Calculated properties

Fe₂AsCl [#99] by LDA => electronic density of states near the Fermi level (within about 0.2 eV) 0.526 states/eV per atom, mean magnitude of the group velocity on the Fermi surface 2.803 10⁵ m/s, spin polarization near EF 12.87 %, highest spin magnetic moment among all atomic sites 2.210 Bohr magnetons
PdNiGeSi [Pmc21], (010) surface, 12.1 Å film by PBEsol (remark: doubtful: it includes the strain energy of another functional's geometry) => E_surf 1.76 J m-2
VCoSi [#119], Ta_V defect, -1% biaxial strain in the (001) plane (indexed on the ordered cell), 1 in 8 by PBE (remark: doubtful: it includes the strain energy of another functional's geometry) => ΔE_sub 0.14 eV
LaMn₂Si₂ [#139] by SevenNet-0 (machine-learned potential) => volume per atom 17.1 A^3/atom [measured: volume 17.96 Å³/atom (diffraction)]